* ordered EuRhAl4Si1.5Ge0.5 (space group I4mm, No. 107): r2SCAN computed VBM–CBM gap 0.00 eV
* Zn2AgMg5 (space group I4/mcm, No. 140): WC average DOS within approximately ±0.4 eV of the Fermi level 0.299 states/eV per atom
* Pd2Pt9V (space group P4/mmm, No. 123), Au at the Pt position (site 4 of 4), 1 out of 36: PBEsol (remark: doubtful) net spin magnetisation per cell 1.341 μ_B
* cubic TiSrO3 (space group Pm-3m, No. 221): r2SCAN+D3(BJ)-ATM computed widest gap in the density of states around E_F 2.275 eV, computed energy of the lowest unoccupied state relative to the highest occupied state 2.275 eV [observed: band gap = 3.2 eV (cubic perovskite)]
* V10Ge7 (space group P-31m, No. 162), neutral native Ge interstitial, simulation box of 34 atoms: r2SCAN max. displacement of host atoms 0.150 Å
* CaMg3Bi3 (space group R-3), neutral Ca-on-Mg antisite, 28-atom cell: PBEsol average DOS within approximately ±0.4 eV of the Fermi level 0.508 states/eV per atom
* GaNi3Y4 (space group Pmm2, No. 25): HSEsol computed VBM–CBM gap 0.00 eV
* ordered In0.5Ga0.5P0.75As0.25 (space group Cm, No. 8), Al at the In position (next to 4 P), 1 out of 8: SevenNet-l3i5 (machine-learned potential) substitution energy -0.88 eV
* WMoGeSi3 (space group P4/mmm), Nb substituting for W (next to 2 Ge and 8 Si), 1 in 8: PET-OMat-S (machine-learned potential) substitution energy -0.66 eV
* ordered Hf0.5Ti0.5Pd2Al (space group P-6m2, No. 187), (11-20) surface, d_slab = 6.3 Å: PBEsol work function 4.55 eV
* ordered Na0.5Li0.5TaS2 (space group P-3m1, No. 164), neutral Ta on the Na site, simulation box of 72 atoms: DD-RSH-CAM computed widest gap in the density of states around E_F 0.779 eV, computed energy of the lowest unoccupied state relative to the highest occupied state 0.779 eV
* YScCSe (space group R3m), (11-20) surface, 8.9 Å film: r2SCAN+rVV10 ionisation energy 3.86 eV
* Al12Ga3Zn (space group P4/mmm, No. 123), In at the Al position (site 3 of 5), 1 out of 24: PET-MAD-S 1.6 (machine-learned potential) substitution energy 0.59 eV
* TiVRu (space group I4mm): PBEsol average DOS within approximately ±0.4 eV of the Fermi level 0.537 states/eV per atom
* NbW2Mo (space group Fm-3m): PBEsol cell volume per atom 16.0 Å3/atom
* Ba4BO7 (space group P1, No. 1), pair arrangement: intermediate: LC-ωPBE computed energy of the lowest unoccupied state relative to the highest occupied state 4.969 eV
* LaAt3, I substituting for At (2-fold site) in a sheet, 1 in 24: r2SCAN computed widest gap in the density of states around E_F 2.216 eV, computed energy of the lowest unoccupied state relative to the highest occupied state 2.216 eV
* ZnSrO2 (space group R-3m, No. 166), N at the O position, 1 out of 14: r2SCAN computed widest gap in the density of states around E_F 1.686 eV, computed energy of the lowest unoccupied state relative to the highest occupied state 0.000 eV [observed: ZnSrO2 (Pnma): band gap = 3.95 eV (nanostructure, optical absorption edge)]
* Ag2IrF6 (space group P-31m): LDA average DOS within approximately ±0.4 eV of the Fermi level 0.673 states/eV per atom, spin polarization near E_F -33.95 %, highest spin magnetic moment among all atomic sites 0.657 μ_B
* Mn6Co5Ge (space group Cmmm), (010) surface, 12.1 Å film: PBEsol computed VBM–CBM gap 0.00 eV
* Ti4Nb4Rh (space group I4/mmm): HSE06 average DOS within approximately ±0.4 eV of the Fermi level 1.028 states/eV per atom
* Bi2CdBa2 (space group Cmc2_1, No. 36), neutral Ba vacancy (7-fold site), relative to the pure elements, supercell of 30 atoms: PBEsol formation energy E_f 3.61 eV
* NiPt3Ti4Ge4 (space group P-4m2, No. 115), Sb at the Ge position (4-fold site), 1 out of 16: r2SCAN cell parameter a 4.145 Å, c-axis lattice parameter 11.90 Å, average distance from the impurity site to the 4 nearest atoms 2.629 Å, change in average atomic volume 0.907 %
* ZnCa4Sr3 (space group P4/mmm, No. 123), neutral C in an interstitial position, simulation box of 32 atoms: r2SCAN max. displacement of host atoms 0.297 Å